Calculated properties

crystal, symmetry, system, functional, remark, "computed direct gap E_g,dir [eV]", lab value
SZn, P4₂/mnm, -, HSE06@PBE, -, 3.521, "SZn (cubic, F-43m): band gap 3.8 eV (single crystal)"
monoclinic NiP₂, -, -, PW91, -, 0.462, band gap 0.73 eV (optical absorption edge at room temperature)
MoWO6, Amm2, -0.8% biaxial strain in the (001) plane, r2SCAN meta-GGA, -, 1.818, -
BaO₆PbTi₂, P4/mmm, -, HSE03, -, 2.967, -
Sc₂SeSn₂Te₄, Cm, -, PBE0, -, 1.888, -
orthorhombic tridymite (O₂Si), C222₁, -, r2SCAN meta-GGA, -, 6.176, "O2Si (P42/mnm): optical gap 8.75 eV (single crystal, 290 K, optical absorption threshold)"
InS, R3m, -, HSEsol, -, 1.357, "InS (β, orthorhombic): smallest direct gap 2.58 eV"
pyrite-type O₂Sn, -, +1% equibiaxial strain in (111), DFT (PBEsol), -, 0.271, "unstrained O2Sn (tetragonal, P42/mnm): band gap 3.6 eV"
Ba₂HfO₁₂Sc₄Zr, Pm, at 16 GPa, HSE06 hybrid DFT, -, 5.442, -
HfO₄Sn, P2/c, -, DFT (PBEsol), -, 3.464, -
AsIn₂P, P4̄m2, -, r2SCAN+D3(BJ), -, 0.620, -
Lu₂O₃, P3̄m1, -, rSCAN, -, 4.781, "Lu2O3 (cubic, Ia-3): band gap 5.8 eV"
O₉SnSr₃Zr₂, P4/mmm, -, AM05, -, 3.144, -
MgO₄Zn₃, P3m1, -, r2SCANh, -, 2.579, "Mg0.25Zn0.75O (alloy, wurtzite, P63mc): band gap 3.8 eV (film, 300 K, optical absorption)"
zinc-blende InP, F4̄3m, -4.5% equibiaxial strain in (001), DFT-LDA, -, 0.265, "unstrained InP (sphalerite, F-43m): band gap 1.35 eV (at Γ)"
BaCaO₈W₂, I4̄, at 10 GPa, SCAN, -, 4.671, -
AsK₂SbSn₂, P3m1, "[11̄00] axis strained by +2%, remaining dimensions unchanged", HSE06 hybrid DFT, "doubtful: the step to a band edge, which was taken from another method's bands, may not hold here", 0.536, -
cubic perovskite AlO₃Y, Pm3̄m, -, RPBE, -, 3.541, -
ice VIII (H2O), I41/amd, +1% biaxial strain in the (001) plane, revPBE+D3, -, 5.975, "unstrained H2O (ice, P63/mmc): optical gap 7.4 eV (ultraviolet absorption edge)"
As₂BaO₈Pb₂, P1, -, RPBE, -, 3.745, -
GeHf₂O₈Si, I4̄, -, DFT (PBEsol), -, 4.654, -
PbS₆TaV, -, nanosheet, HSE06 hybrid DFT, -, 1.271, -
As₅B₆N, P31m, -, HSE06@PBE, -, 2.250, -
Cs₂F₄Hg, I4/mmm, at 2 GPa, revPBE+D3, -, 3.708, -